First-principles data

| formula | space group | system | observed | theory | remark | intrinsic resistivity at 300 K [μΩ cm] |
|---|---|---|---|---|---|---|
| NbW<sub>2</sub>Si<sub>6</sub> | #21 | - | - | DFT-r2SCAN | - | 36 |
| Ta2W3N5 | P-6m2 | - | - | DFT-r2SCAN | doubtful | 60 |
| Hf2TiVN2 | Pm | - | - | DFT-r2SCAN | - | 46 |
| Mg<sub>2</sub>Pt<sub>4</sub>Zn<sub>2</sub>B | #139 | - | - | DFT-PBEsol | - | 16 |
| TaNbWCu | #99 | - | - | DFT-r2SCAN | - | 32 |
| CuInSn | P4/nmm | - | - | DFT-r2SCAN | - | 10 |
| SrZn<sub>2</sub>PtGe | #107 | - | - | DFT-r2SCAN | - | 19 |
| WAgNi<sub>4</sub> | #216 | - | - | DFT-PBEsol | - | 45 |
| Ca2AgZn2 | Immm | - | - | DFT-r2SCAN | - | 15 |
| ZrWAg | #129 | - | - | DFT-PBEsol | - | 21 |
| TaPdSi | #189 | on the lattice of ZrPdSi | - | DFT-PBEsol | doubtful | 391 |
| Ca<sub>2</sub>PdZn<sub>3</sub> | #166 | - | - | DFT-r2SCAN | - | 16 |
| TiMo | #227 | - | - | DFT-r2SCAN | - | 29 |
| TiTa<sub>2</sub>W<sub>3</sub> | #38 | - | - | DFT-PBEsol | - | 14 |
| Ca2ZnAl | Cmcm | - | - | DFT-PBEsol | - | 31 |
| Pt<sub>5</sub>In | #189 | - | - | DFT-PBEsol | - | 22 |
| HfPt<sub>5</sub>Al | #123 | - | - | DFT-PBEsol | - | 10 |
| Sr<sub>2</sub>CuSi | #160 | - | - | DFT-PBEsol | - | 52 |
| PdNi<sub>3</sub>Ge<sub>2</sub> | #99 | - | - | DFT-PBEsol | - | 16 |
| YZnIn<sub>5</sub> | #123 | - | - | DFT-PBEsol | - | 20 |
| palladium | #225 | - | resistivity 10.8 μΩ cm (bulk value) | DFT-PBEsol | - | 8 |
| Sc<sub>2</sub>TaC<sub>2</sub> | #15 | - | - | DFT-r2SCAN | - | 27 |
| CaRh<sub>3</sub>Ga<sub>2</sub> | #191 | - | - | DFT-PBEsol | - | 21 |
| MoRu<sub>2</sub>Ni | #187 | at 4.5 GPa | - | DFT-PBEsol | - | 23 |
| Sc<sub>6</sub>Sn<sub>2</sub>C | #164 | - | - | DFT-r2SCAN | - | 79 |
| TiTaNb2Mo4 | R-3m | - | - | DFT-r2SCAN | - | 13 |
| SrCu2Cd | R-3m | - | - | DFT-r2SCAN | - | 11 |
| TiNbCAs | #187 | - | - | DFT-r2SCAN | - | 45 |
| Zr<sub>2</sub>SnN | #194 | - | - | DFT-r2SCAN | - | 20 |
| ReB2-type ruthenium diboride | #194 | - | RuB2 (orthorhombic layered, puckered boron honeycomb, Pmmn): resistivity 22.5 μΩ cm (315 K, electrical transport) | DFT-PBEsol | - | 35 |
| Au<sub>5</sub>Cu | #189 | on the lattice of Au5Ag | - | DFT-r2SCAN | - | 6 |
| ordered Zr<sub>0.25</sub>Hf<sub>0.75</sub>N | #139 | - | - | DFT-r2SCAN | - | 17 |